First-principles data

The (1 0 0) facet of Hf₈Si (hafnium silicide) (space group I4/mmm) (18.6 Å thick layer) was studied in MS0, where its density of states within about 0.2 eV of the Fermi level equals 0.939 states/eV per atom.
cadmium metagermanate (space group C2/c) was studied in HSE, where its volume equals 13 Å³/atom. Experimentally, it has a volume of 12.98 Å³/atom (diffraction).
Within r²SCAN, the Ru-Pt-Al compound RuPt₂Al₄ (space group C2/m) is found to have a lattice constant a of 7.295 Å, a lattice constant b of 4.213 Å, a lattice constant c of 7.280 Å, a density of 9.434 g/cm³, a mean distance to the nearest neighbour of 2.539 Å and a mean distance from Ru to its 14 nearest neighbours of 2.766 Å.
Within GGA-PBEsol, a neutral vacancy on the C sublattice (V_{C}) (site 4 of 4) in Zr₃Ta₃Al₂C₄ (zirconium tantalum aluminum carbide) (space group P3m1) (36-atom host supercell) is found to have a mean outward shift of the defect site's first shell of neighbours of 0.044 Å and a largest shift of a host atom of 0.059 Å.
Within r2SCAN+SOC, SrZnIn3 (space group Fmm2) is found to have a volume of 26 Å³/atom.
The (1 0 0) facet of Ta-Al compound Ta₃Al₂ (space group P4/mbm) (13.8 Å thick layer) was studied in WC, where its density of states within about 0.2 eV of the Fermi level equals 0.605 states/eV per atom.
Within AM05, Ta substituting for W (site 5 of 5) in W5MoN6 (space group P3m1) (1 in 20) is found to have a density of states within about 0.4 eV of the Fermi level of 0.670 states/eV per atom.
the Nb-Al compound NbAl (space group P4/nmm) was studied in LDA, where its volume equals 17 Å³/atom.
A Cu-on-Ni substitution (Cu_{Ni}) (site 2 of 3) in Ni₆Sb (nickel antimonide) (space group P4/mmm) (1 in every 24 substituted) was studied in r²SCAN, where its density of states within about 0.4 eV of the Fermi level equals 0.965 states/eV per atom, its spin polarisation near the Fermi level equals -54.23 %, its net spin moment of the cell equals 10.38 μB and its largest spin moment on one atom equals 0.896 μB.
the (112̄0) Hf₂CSn surface (space group R3m) (6.6 Å thick layer) was studied in HSE, where its work function equals 3.6 eV.
Ca2IrRhSi2 (space group P21/m) was studied in MACE-MPA-0 (machine-learned potential), where its shear modulus (Hill average) equals 44.76 GPa, its Young's modulus (Hill average) equals 113.2 GPa, its highest zone-centre vibration of the computed cell equals 319.6 cm⁻¹, its Poisson's ratio (Hill average) equals 0.265, its longitudinal speed of sound in a polycrystal equals 4.836 km/s and its transverse speed of sound in a polycrystal equals 2.736 km/s.
Neutral As on the B site (As_{B}) in B₂AsP (space group P4̄m2) (32-atom host supercell) was studied in r²SCAN, where its calculated widest gap near the Fermi level equals 0.415 eV and its calculated gap between filled and empty levels equals 0.000 eV.
Within GGA-PBEsol, NbCrTe₅ (niobium chromium telluride) (space group P2₁/m) is found to have a volume of 26 Å³/atom.
Within HSE, PrCo2Si2 (space group I4/mmm) is found to have a density of states within about 0.4 eV of the Fermi level of 0.278 states/eV per atom, a spin polarisation near the Fermi level of 5.13 % and a largest spin moment on one atom of 1.988 μB.
Within TPSSh, a neutral vacancy on the Y sublattice (V_{Y}) in Y₂CI₂ (space group P3̄m1) (45-atom host supercell) is found to have a calculated widest gap near the Fermi level of 0.683 eV, a calculated gap between filled and empty levels of 0.232 eV and a net spin moment of the cell of 1 μB.
Within r²SCAN, the (0 0 1) facet of Mg-In-Sn compound Mg₅In₂Sn₂ (space group C2/m) (12.4 Å thick layer) is found to have a surface energy of 0.6 J/m2.
ScZrN₂ (scandium zirconium nitride) (space group P4/mmm) was studied in HSE, where its density of states within about 0.2 eV of the Fermi level equals 0.180 states/eV per atom and its mean Fermi velocity equals 10.44 10⁵ m/s.
Within SevenNet-l3i5+D3(BJ) (machine-learned potential), SiSbTe3 (space group R-3) is found to have a shear modulus (Hill average) of 15.24 GPa, a Young's modulus (Hill average) of 38.98 GPa, an elastic constant C11 of 55.65 GPa, an elastic constant C12 of 20.22 GPa, an elastic constant C13 of 18.69 GPa and an elastic constant C33 of 41.10 GPa.
Within optB88-vdW, an As-on-Se substitution (As_{Se}) (site 1 of 2) in ScInSe₂ (scandium indium selenide) (space group R3m) (1 in every 26 substituted) is found to have a calculated gap between filled and empty levels of 0.000 eV.
Within PBE0@PBE, W2Mo2SSe7 (space group P3m1) is found to have a calculated widest gap near the Fermi level of 1.764 eV and a calculated gap between filled and empty levels of 1.764 eV.
Y3Mn4Sn4 (space group Immm) was studied in GGA-PBEsol, where its formation energy equals -0.3 eV/atom.
The (11-20) surface of Hf10Ga6N (space group P-31m) (7.9 Å film) was studied in r²SCAN, where its mean distance to the nearest neighbour equals 2.528 Å, its distance between the film's outermost nuclei equals 6.973 Å and its shortest distance between two atoms equals 2.219 Å.
SbP₃ (space group R3m) was studied in rev-vdW-DF2, where its lattice constant a equals 3.630 Å, its lattice constant c equals 23.04 Å, its density equals 4.069 g/cm³, its mean distance to the nearest neighbour equals 2.465 Å and its mean distance from Sb to its 3 nearest neighbours equals 2.556 Å.
Within LDA, a neutral vacancy on the N sublattice (V_{N}) (site 2 of 7) in Y₂Sc₄InN₇ (yttrium scandium indium nitride) (space group Imm2) (28-atom host supercell) is found to have a calculated widest gap near the Fermi level of 0.248 eV and a calculated gap between filled and empty levels of 0.000 eV.
Within r²SCAN, neutral Te on the Se site (Te_{Se}) (site 1 of 3) in ordered PtS₀.₈Se₀.₆Te₀.₆ (space group P3m1) (vs. pure elements, 45 atoms/cell) (remark: doubtful: it includes the strain energy of another functional's geometry) is found to have a formation energy of 0.3 eV.
The (101̄0) facet of Sr-Ca-Ag compound Sr₂CaAg₃ (space group P3̄m1) (13.9 Å thick layer) was studied in r2SCAN+SOC, where its work function equals 2.7 eV.
A neutral vacancy on the Al sublattice (V_{Al}) (next to 8 Al, 1 Mo and 3 Nb) in Ta-Nb-Mo-Al compound TaNbMoAl₉ (space group Cm) (36-atom host supercell) was studied in r2SCAN+rVV10, where its density of states within about 0.4 eV of the Fermi level equals 0.215 states/eV per atom, its net spin moment of the cell equals 0.000 μB and its largest spin moment on one atom equals 0.000 μB.
As substituting for Se in a sheet of CoSe (1 in 18) was studied in HSE, where its calculated gap between filled and empty levels equals 0.000 eV.
A neutral Pt-on-Cu antisite in Pt2CuAl6 (space group Immm) (36-atom cell) was studied in r²SCAN, where its mean outward shift of the defect site's first shell of neighbours equals 0.035 Å and its largest shift of a host atom equals 0.040 Å.
Within r²SCAN, the (0 1 0) ordered PbSe₀.₆Te₀.₄ surface (space group Immm) (6.3 Å thick layer) is found to have a surface energy of 0.1 J/m2.
Within GGA-PBEsol, In substituting for Sb (3-fold site) in KV3Sb5 (space group P6/mmm) (1 in 15) is found to have a density of states within about 0.4 eV of the Fermi level of 0.596 states/eV per atom.
Neutral Hf on the Ti site (Hf_{Ti}) in ordered Hf₀.₅Ti₀.₅Ni₂ (space group F4̄3m) (24-atom host supercell) was studied in MS0, where its density of states within about 0.4 eV of the Fermi level equals 0.865 states/eV per atom.